{"formula": "NbNiP", "sg": "Pnma", "xc": "DFT (r2SCAN)", "elastic constant (C44) [GPa]": 117, "elastic constant (C55) [GPa]": 106, "elastic constant (C66) [GPa]": 129}
{"formula": "CuMg2V2O8", "sg": "P21/c", "xc": "DFT (r2SCAN)", "elastic constant (C46) [GPa]": -7.6}
{"formula": "Zn2InAsO6", "sg": "C2/c", "xc": "DFT (r2SCAN)", "elastic constant (C44) [GPa]": 91.6, "elastic constant (C55) [GPa]": 54.3, "elastic constant (C66) [GPa]": 25.0, "elastic constant (C15) [GPa]": -2.0, "elastic constant (C25) [GPa]": 15.6, "elastic constant (C35) [GPa]": -26.6}
{"formula": "chlorargyrite (silver(I) chloride)", "xc": "DFT (r2SCAN)", "elastic constant (C11) [GPa]": 70.2, "elastic constant (C12) [GPa]": 40.7, "elastic constant (C44) [GPa]": 5.6, "measured": "C11 = 60.1 GPa (single crystal, 293 K, ultrasonic), C12 = 39.1 GPa (at a low temperature, from ultrasonic speeds of sound, on a single crystal), C44 = 6.25 GPa (NaCl structure, single crystal, 298 K)"}
{"formula": "AgCuPd2F8", "sg": "P-1", "xc": "DFT (r2SCAN)", "elastic constant (C45) [GPa]": -3.1, "elastic constant (C46) [GPa]": -1.9, "elastic constant (C56) [GPa]": -1.4}
{"formula": "C12H12N2O16Yb2", "sg": "P-1", "xc": "r2SCAN+rVV10", "elastic constant (C45) [GPa]": -5.1, "elastic constant (C46) [GPa]": -17.3, "elastic constant (C56) [GPa]": -1.3}
{"formula": "Ca3LaRhO6", "sg": "R-3c", "xc": "DFT (r2SCAN)", "elastic constant (C11) [GPa]": 149, "elastic constant (C12) [GPa]": 95.5, "elastic constant (C13) [GPa]": 89.2, "elastic constant (C33) [GPa]": 258, "elastic constant (C44) [GPa]": 50.1, "elastic constant (C14) [GPa]": 11.4}
{"formula": "C10H8N2O", "sg": "P-1", "xc": "r2SCAN+rVV10", "elastic constant (C45) [GPa]": 1.4, "elastic constant (C46) [GPa]": -0.5, "elastic constant (C56) [GPa]": -0.4}
{"formula": "MgNi2TeO6", "sg": "P21/c", "xc": "r2SCAN+U", "elastic constant (C44) [GPa]": 89.7, "elastic constant (C55) [GPa]": 92.0, "elastic constant (C66) [GPa]": 88.4, "elastic constant (C15) [GPa]": 3.4, "elastic constant (C25) [GPa]": 9.6, "elastic constant (C35) [GPa]": 0.2}
{"formula": "LiPb2B5O10", "sg": "P21/m", "xc": "DFT (r2SCAN)", "elastic constant (C46) [GPa]": 5.7}
{"formula": "Rh6Zn5In", "sg": "Immm", "xc": "DFT (r2SCAN)", "elastic constant (C11) [GPa]": 317, "elastic constant (C12) [GPa]": 154, "elastic constant (C13) [GPa]": 101, "elastic constant (C22) [GPa]": 266, "elastic constant (C23) [GPa]": 154, "elastic constant (C33) [GPa]": 315}
{"formula": "LiZnAlF6", "sg": "P-31c", "xc": "DFT (r2SCAN)", "elastic constant (C11) [GPa]": 136, "elastic constant (C12) [GPa]": 64.1, "elastic constant (C13) [GPa]": 25.0, "elastic constant (C33) [GPa]": 73.9, "elastic constant (C44) [GPa]": 23.4, "elastic constant (C15) [GPa]": -6.9}
{"formula": "BiNi2BP2O10", "sg": "P21/m", "xc": "r2SCAN+U", "elastic constant (C44) [GPa]": 62.2, "elastic constant (C55) [GPa]": 69.8, "elastic constant (C66) [GPa]": 64.1, "elastic constant (C15) [GPa]": -7.6, "elastic constant (C25) [GPa]": 20.5, "elastic constant (C35) [GPa]": 11.1}
{"formula": "SrCa2LaS4", "sg": "P2/m", "xc": "DFT (r2SCAN)", "elastic constant (C46) [GPa]": 14.9}
{"formula": "ordoñezite (zinc antimonate)", "xc": "DFT (r2SCAN)", "elastic constant (C11) [GPa]": 252, "elastic constant (C12) [GPa]": 162, "elastic constant (C13) [GPa]": 139, "elastic constant (C33) [GPa]": 413, "elastic constant (C44) [GPa]": 93.8, "elastic constant (C66) [GPa]": 187}
{"formula": "Ca3GaP3", "sg": "Pnma", "xc": "DFT (r2SCAN)", "elastic constant (C11) [GPa]": 84.8, "elastic constant (C12) [GPa]": 36.0, "elastic constant (C13) [GPa]": 32.1, "elastic constant (C22) [GPa]": 125, "elastic constant (C23) [GPa]": 30.9, "elastic constant (C33) [GPa]": 89.5}